Simulation summary

Y3Ir2AgIn3 (space group No. 189) (at 8 GPa) was studied in DFT-PBEsol, where its V/N equals 19.7 Å3/atom.

Within MS2, Cs2NaVI6 (space group No. 164) is found to have a highest spin magnetic moment among all atomic sites of 1.911 μ_B.

SbAl4PAs4 (space group No. 44) (at 6 GPa) was studied in r2SCAN+rVV10, where its N(E) within ~0.2 eV of E_F equals 0.277 states/eV per atom.

Within WC, NaIF (space group No. 139) is found to have an E_form of -1.92 eV atom⁻¹.

germanium dioxide (GeO2) (space group No. 4) was studied in hybrid DFT (HSE06) (remark: doubtful), where its harmonic mean of the directional hole effective masses equals 4.217 m0.

Within optB88-vdW, Pt5Ni4Co (space group No. 123) (+5.4% shear strain between [110] and [001]) is found to have a N(E) within ~0.2 eV of E_F of 1.450 states/eV per atom, a spin polarization around the Fermi energy of -42.61 % and a highest spin magnetic moment among all atomic sites of 1.798 μ_B.

copper(I) dicyanamide (CuC2N3) (space group No. 62) (-1% biaxial strain in the (001) plane) was studied in hybrid DFT (HSE06) (remark: doubtful: it relaxed to a cell whose proportions differ from the given one's by over 8%), where its computed band-gap energy equals 4.67 eV.

Within DFT (r2SCAN), FeRu2 (space group No. 139) is found to have a net magnetic moment μ of 0.00 Bohr magnetons per atom.

Ti2RuNiAs2 (space group No. 122) was studied in BLYP, where its harmonic mean of the directional hole effective masses equals 0.635 m0.

TiV2Co (space group No. 71) was studied in MACE-MPA-0 (machine-learned potential), where its V/N equals 13.3 Å3/atom.

Within PET-OMat-S (machine-learned potential), CdBe4S2Se3 (space group No. 119) is found to have a min. optical phonon freq. at Γ (imag. as negative) of 50.57 cm-1.

RuF2I2 (space group No. 65) was studied in DFT (r2SCAN), where its net magnetic moment μ equals 0.00 Bohr magnetons per atom.

Within DFT-PBEsol, BaSnO3 (space group P21/m) is found to have an electron band mass of 0.47 m0. As measured, BaSnO3 (cubic perovskite, Pm-3m) has an electron mass of 0.19 m_e (film, 1.6e+19 carriers per cm³, n-type doped).

Within HSE06+D3, PoBiBr (space group No. 156) (+3% uniaxial strain along [11-20]) is found to have a mean lateral strain ε_lat of -0.868 %.

Within DFT (r2SCAN), ReMn2Ga (space group No. 225) is found to have a Fermi velocity averaged over the Fermi surface of 2.709 10⁵ m/s, a modulus of rigidity (Hill average) of 131.6 GPa, an E_Hill of 341.7 GPa, a second-order elastic constant C11 of 426.6 GPa, a second-order elastic constant C12 of 209.4 GPa and a second-order elastic constant C44 of 149.7 GPa.

Cs4RbCuO2Se (space group No. 123) was studied in DFT-PBEsol, where its E_form equals -1.08 eV atom⁻¹.

ZnAl2B6 (space group No. 191) was studied in hybrid DFT (HSE06), where its E_form equals 0.04 eV atom⁻¹.

Fe6C3N2 (space group No. 166) (at 4 GPa) was studied in DFT (r2SCAN), where its relative volume change equals -1.637 %.

Sn2Pt3S5Se5 (space group No. 156) (on the lattice of Ti2Pt3S5Se5) was studied in HSE06+D3(BJ), where its computed band-gap energy equals 0.33 eV.

Within SCAN+rVV10, Co2Cu7 (space group No. 162) (on the lattice of Co2Pt7) is found to have a net magnetic moment μ of 0.45 Bohr magnetons per atom.

Ti10Mn8FeNi (space group No. 139) was studied in MACE-MPA-0 (machine-learned potential), where its bulk modulus B equals 165 GPa.

Within WC, magnesium germanium nitride (MgGeN2) (space group No. 166) (+0.5% uniaxial strain along [1-100]) is found to have a computed min. direct gap of 2.934 eV. Experimentally, MgGeN2 (Pna21) has a band gap of 4.28 eV (film, optical transmittance).

Within evGW@r2SCAN, bismuth niobate (BiNbO4) (space group No. 13) is found to have a computed min. direct gap of 3.611 eV. Measurements on BiNbO4 (P-1) find an optical gap of 3.36 eV (at an unstated temperature, by diffuse reflectance, on a polycrystal).

Within HSEsol, HfMgTi2Sb2 (space group No. 107) is found to have a computed band-gap energy of 0.00 eV.